First-principles data

Calculations on TiHfPb2O6 (Pmm2) with PBEsol yield a lattice constant a of 4.019 Å, a lattice constant b of 7.936 Å, a lattice constant c of 4.195 Å, a density of 9.143 g/cm³, a mean distance to the nearest neighbour of 2.039 Å and a shortest distance from Hf to its first shell of neighbours of 1.982 Å.

With r2SCAN, we obtain for cubic trilithium bismuthide (remark: without LO-TO splitting) a highest zone-center phonon of 314 cm⁻¹.

Calculations on α-Ti3C2Si (uniaxial strain ∥ [1-100]: +1%) with r2SCAN yield a calculated band gap of 0.00 eV. Experiment gives unstrained Ti3C2Si (P63/mmc) a band gap of 0 eV (a metal, no gap).

With WC, we obtain for ordered AlSe0.5S0.5 (Pmn21) (remark: doubtful) an electron effective mass of 1.28 electron masses.

With PBEsol, we obtain for PtCoTi2Si2 (P21/m) a volume of 13.6 Å³ per atom.

Calculations on Ti2VCN2 (P3m1) with PET-OMAD-S (machine-learned potential) yield a lowest optical phonon at the zone centre (negative if imaginary) of 169.2 cm⁻¹.

Calculations on MoN (P63/mmc) (+4.5% shear strain between [11-20] and [1-100]) with PBEsol yield a density of states within about 0.2 eV of the Fermi level of 0.387 states/eV per atom, an energy relative to the unstrained cell of 13.55 meV/atom and a shear stress of 9.481 GPa.

With SevenNet-l3i5 (machine-learned potential), we obtain for cerium hexaboride (Pm-3m) (uniaxial strain ∥ [111]: +0.5%) an energy relative to the unstrained cell of 0.120 meV/atom and a uniaxial stress, positive in tension of 0.772 GPa.

Calculations on thortveitite-type indium pyrosilicate ((001)-plane biaxial strain: -1%) with PET-MAD-S 1.6 (machine-learned potential) yield an energy relative to the unstrained cell of 1.629 meV/atom and a mean in-plane stress, positive in tension of -2.184 GPa.

Calculations on a 2D sheet of cadmium dichloride with PBEsol (remark: without LO-TO splitting) yield a highest zone-center phonon of 234 cm⁻¹.

Calculations on wurtzite zinc monosulfide ((0001)-plane biaxial strain: +1%) with PBE yield a volume of 20.5 Å³ per atom. Measurements on unstrained ZnS (P63mc) find a volume of 19.81 Å³/atom (diffraction).

Calculations on 4H-carborundum (P63mc) with r2SCAN yield a hole mass (harmonic mean over directions) of 0.580 m_e. In the lab, it shows a hole mass of 1 m_e (4H, density-of-states).